Computed values

NbWMo2S8 in Imm2, No. 44, under biaxial strain of +0.5% in the (010) plane; r2SCAN+D3(BJ); density of states within about 0.4 eV of the Fermi energy: 0.210 states/eV per atom; energy relative to the unstrained structure: 0.806 meV/atom; average in-plane normal stress (+ tensile, − compressive): 1.391 GPa
TiSnS4, two-dimensional crystal, +3% in-plane biaxial strain; DFT (PBE); E_vac − E_CBM: 6.34 eV
Re3Fe3Pd2 in Amm2, No. 38; MACE-MPA-0 (machine-learned potential); Voigt–Reuss–Hill shear modulus: 75.41 GPa; VRH Young's modulus: 200.9 GPa
Ni3Fe in I4/mmm, +1.5% uniaxial strain along [110]; MACE-MPA-0 (machine-learned potential); V/N: 11.3 Å3/atom [experimental value: unstrained Ni3Fe (Pm-3m): volume 11.14 Å³/atom (diffraction)]